Calculated properties

TaCu2In [Fm-3m]; HSE06; average volume per atom: 15.4 Å³/atom
NaMoCl6 [R-3]; PET-OMat-S (machine-learned potential) (remark: without LO-TO splitting); highest optical phonon frequency at Γ: 345 cm-1
CoNi<sub>3</sub> [R-3m]; LDA; net magnetization: 0.84 Bohr magnetons per atom [measured: CoNi3 (alloy, Fm-3m): saturation moment per atom = 0.9625 μB (magnetic induction)]
GeS2 [P42/mnm]; r2SCAN; frequency of the highest optical mode at Γ in the computed cell: 397.1 cm-1
GeSiO<sub>4</sub> [Cmmm]; HSE06+BSE; n(589 nm) with excitonic effects: 1.932
rhombohedral BaTiO<sub>3</sub> [R3m], under biaxial strain of +2.4% in the (0001) plane; r2SCAN; strain-induced change in total energy: 13.93 meV/atom; average of the two in-plane principal stresses (tension taken as positive): 6.704 GPa
PdNiGe [P4/nmm], +1% uniaxial strain along [110]; LDA; electronic DOS in a window of about ±0.2 eV centered on the Fermi energy: 0.159 states/eV per atom; strain-induced change in total energy: 0.901 meV/atom; uniaxial normal stress (compression negative): 2.186 GPa
Pb<sub>4</sub>STe<sub>3</sub> [C2/m]; GFN1-xTB (tight binding); average volume per atom: 28.0 Å³/atom
Ga3AlAs2Bi2 [Cmm2]; PBEsol; enthalpy of formation: -0.08 eV atom⁻¹
CsCdTlCl<sub>6</sub> [P312], under biaxial strain of +1.5% in the (0001) plane; rev-vdW-DF2; calculated band gap: 2.07 eV
BaTiS<sub>3</sub> [C2/m]; rev-vdW-DF2; average volume per atom: 23.1 Å³/atom [measured: BaTiS3 (P63/mmc): volume = 22.92 Å³/atom (diffraction)]
Ca2NiP [Amm2]; r2SCAN; total EPC strength λ: 0.483; electron MFP at 300 K: 3.473 nm
Zr<sub>3</sub>B<sub>4</sub> [Immm]; PET-OMAD-S (machine-learned potential); average volume per atom: 11.8 Å³/atom
Zn4SeS3Br4 [P1]; PET-MAD-S 1.6+D3(BJ) (machine-learned potential); softest optical mode frequency at q = 0 (negative if unstable): 40.82 cm-1
MoGa<sub>2</sub>Al [I4/mmm]; r2SCAN; mass per unit volume: 7.369 g cm⁻³; average nearest-neighbor distance: 2.646 Å; lattice parameter a: 3.742 Å; c: 8.447 Å; average of the 12 shortest interatomic distances from the Mo site: 2.763 Å
Y2CoZnC [P4/mmm]; PBEsol; average volume per atom: 17.4 Å³/atom
Hf2Sn [Cmmm]; HISS+SOC; average volume per atom: 21.5 Å³/atom
Mo4GeSn3 [P-43m]; PBEsol+SOC; net magnetization: 0.99 Bohr magnetons per atom
Mn<sub>2</sub>FeAl<sub>3</sub> [P4/mmm], shear strain of +2.25% between the [001] and [110] directions; r2SCAN; electronic DOS in a window of about ±0.2 eV centered on the Fermi energy: 0.489 states/eV per atom; spin polarization near the Fermi level: -34.82 %; largest atomic spin magnetic moment: 2.768 μ_B; strain-induced change in total energy: 29.00 meV/atom; shear component of the stress tensor: 2.768 GPa
PbSn<sub>2</sub>Se<sub>3</sub> [C2/m]; PBEsol (remark: doubtful: it relaxed to a cell whose proportions differ from the given one's by over 8%); average volume per atom: 27.0 Å³/atom
CsLi2RhCl6 [R-3]; MACE-MPA-0 (machine-learned potential); elastic constant C<sub>44</sub>: 6.28 GPa; ν<sub>VRH</sub>: 0.286; polycrystalline longitudinal sound velocity: 3.281 km/s; v<sub>t</sub> (polycrystal): 1.795 km/s; Debye temperature from elastic constants: 194.0 K
BeHgCdSe3 [Imm2]; PBE0; calculated band gap: 1.91 eV
Ba6TiO8 [Fm-3m]; PET-MAD-S 1.6+D3(BJ) (machine-learned potential) (remark: without LO-TO splitting); highest optical phonon frequency at Γ: 530 cm-1
BaSr<sub>2</sub>Pb<sub>3</sub>Se<sub>6</sub> [C2/m]; EV93; m<sub>e</sub>*: 0.28 m_e